cubic ordered HfAuIn₀.₂₅Ga₀.₇₅ (space group P4̄3m) was studied in PET-OMAD-S (machine-learned potential), where its volume equals 20.3 Å³ per atom.

Within PBEsol, triclinic ordered CaSi₁.₅Ge₀.₅O₅ (space group P1̄) is found to have a volume of 10.4 Å³ per atom.

hexagonal CaIrP (space group P6̄m2) was studied in r2SCAN, where its volume equals 19.7 Å³ per atom.

Within PBEsol, tetragonal HgAlInSe₄ (space group I4̄) is found to have a volume of 27.1 Å³ per atom.

BaSn2S3 (space group I4/mmm) was studied in PBEsol, where its volume equals 26.7 Å³ per atom. Experiment gives BaSn2S3 (P21/m) a volume of 26.70 Å³/atom (diffraction).

Within PBEsol, orthorhombic Zr₃VCN (space group Imm2) is found to have a volume of 15.0 Å³ per atom.

trigonal Cd₂HgZn₃Te₆ (space group P3m1) was studied in Stillinger-Weber (force field), where its volume equals 31.0 Å³ per atom.

orthorhombic In₂Al₂N₃As (space group Cmm2) (under an applied pressure of 1.5 GPa) was studied in MS2, where its volume equals 15.2 Å³ per atom.

Within r2SCAN+D3(BJ)-ATM, orthorhombic NaCuSe (space group Cmcm) (under an applied pressure of 2 GPa) is found to have a volume of 19.8 Å³ per atom. In the lab, NaCuSe (P4/nmm) at ambient pressure shows a volume of 19.11 Å³/atom (diffraction).

Within PET-OMat-S (machine-learned potential), rhombohedral ordered Mg₀.₄Cd₀.₆S (space group R3m) (under an applied pressure of 1 GPa) is found to have a volume of 24.5 Å³ per atom.

monoclinic Ba₂N₂Br (space group C2/c) (-0.8% [100] uniaxial strain) was studied in PET-MAD-S 1.6 (machine-learned potential), where its volume equals 25.2 Å³ per atom.

Bi2Te3-type indium sesquitelluride (+1.2% [0001] uniaxial strain) was studied in r2SCAN+D3(BJ), where its volume equals 31.1 Å³ per atom. Experiment gives unstrained In2Te3 (F-43m) a volume of 35.18 Å³/atom (diffraction).

tetragonal WNi₃Ga₂ (space group P4/mmm) was studied in PBEsol, where its volume equals 12.2 Å³ per atom.

orthorhombic stannous telluride (space group Cmcm) was studied in r2SCAN+D3(BJ), where its volume equals 38.0 Å³ per atom. Experiment gives SnTe (Fm-3m) a volume of 31.11 Å³/atom (diffraction).

chalcopyrite zinc tin nitride ((001) plane strained biaxially by -0.5%) was studied in PBEsol, where its volume equals 13.3 Å³ per atom.

Within PET-OMAD-S (machine-learned potential), tetragonal NbIr (space group P4/mmm) (-1.5% [100] uniaxial strain) is found to have a volume of 15.5 Å³ per atom. In experiments on unstrained NbIr (P4/mmm), the volume is 15.68 Å³/atom (diffraction).